Calculated properties

Br12Cs4CuSb2 (space group C2/m, No. 12); r²SCAN+rVV10; cell volume per atom: 33.8 Å³/atom
C2H12F6N2Si (methylammonium hexafluorosilicate) (space group C2/c, No. 15); r²SCAN+rVV10; cell volume per atom: 8.8 Å³/atom
As4Ca2PtRh3 (space group P-4m2, No. 115); r2SCAN meta-GGA; cell volume per atom: 18.2 Å³/atom
MnNb4Si (space group P4/mcc, No. 124); r2SCAN meta-GGA; cell volume per atom: 16.4 Å³/atom
GdNi2Si2 (space group I4/mmm, No. 139); r2SCAN meta-GGA; cell volume per atom: 15.0 Å³/atom
C15H6CuN7S (space group Pmn2_1, No. 31); r²SCAN+rVV10; cell volume per atom: 12.1 Å³/atom
Sr3CuGa2 (space group Pnma); r2SCAN meta-GGA; cell volume per atom: 30.5 Å³/atom
Na2NiNpO6 (space group I4/mmm, No. 139); r²SCAN+U; cell volume per atom: 12.2 Å³/atom
HfZr2InC (space group P4/mmm); r2SCAN meta-GGA; cell volume per atom: 18.8 Å³/atom
MnMo2S4 (space group C2/m, No. 12); r2SCAN meta-GGA; cell volume per atom: 17.1 Å³/atom
PdP2 (palladium diphosphide) (space group Pa-3, No. 205); r2SCAN meta-GGA; cell volume per atom: 15.8 Å³/atom
CuKO (space group I4/mmm, No. 139); r2SCAN meta-GGA; cell volume per atom: 19.5 Å³/atom; vs observed: volume = 19.82 Å³/atom (diffraction)
Co2InNb2Sb (space group I-42d, No. 122); r2SCAN meta-GGA; cell volume per atom: 17.3 Å³/atom
AgDyMg (space group P-62m, No. 189); r2SCAN meta-GGA; cell volume per atom: 23.2 Å³/atom
GeInSr4 (space group C2/c, No. 15); r2SCAN meta-GGA; cell volume per atom: 39.0 Å³/atom
AgAu2F8 (space group C2, No. 5); r2SCAN meta-GGA; cell volume per atom: 14.9 Å³/atom; vs observed: AgAu2F8 (P21/c): volume = 14.38 Å³/atom (diffraction)
RbLiRe2O8 (space group C2/m); r2SCAN meta-GGA; cell volume per atom: 17.4 Å³/atom
fcc argon; r²SCAN+rVV10; cell volume per atom: 34.8 Å³/atom
CsSi (cesium monosilicide) (space group P-43n, No. 218); r2SCAN meta-GGA; cell volume per atom: 39.5 Å³/atom; vs observed: volume = 38.53 Å³/atom (293 K, diffraction)
CuO6Se2Zn (space group P2_1/c, No. 14); r²SCAN+U; cell volume per atom: 11.7 Å³/atom
C13H15NO (space group P-1, No. 2); r²SCAN+rVV10; cell volume per atom: 8.2 Å³/atom
Mn3O7Zn (space group R-3, No. 148); r²SCAN+U+rVV10; cell volume per atom: 10.5 Å³/atom
Pt5Ru (space group C2/m, No. 12); r2SCAN meta-GGA; cell volume per atom: 15.1 Å³/atom
C5H8NO3PS (space group P21/c); r²SCAN+rVV10; cell volume per atom: 10.0 Å³/atom; vs observed: volume = 10.40 Å³/atom (200 K, diffraction)
Ca5Ge2Sb2 (space group Cmce, No. 64); r²SCAN+rVV10; cell volume per atom: 28.6 Å³/atom
Ba2IrO6 (space group Fm-3m, No. 225); r2SCAN meta-GGA; cell volume per atom: 15.2 Å³/atom
Ba3BiZn3 (space group P6_3/m, No. 176); r2SCAN meta-GGA; cell volume per atom: 34.9 Å³/atom
LiZnAsO4 (space group R3); r2SCAN meta-GGA; cell volume per atom: 12.7 Å³/atom
Mg3FeSi2O8 (space group Pmc21); r²SCAN+U; cell volume per atom: 10.5 Å³/atom
C11H18O3S2 (space group P2_1, No. 4); r²SCAN+rVV10; cell volume per atom: 8.8 Å³/atom
Al3N4Ti (space group Pm-3m, No. 221); r2SCAN meta-GGA; cell volume per atom: 8.7 Å³/atom
Ca4NF5 (space group Immm); r2SCAN meta-GGA; cell volume per atom: 14.9 Å³/atom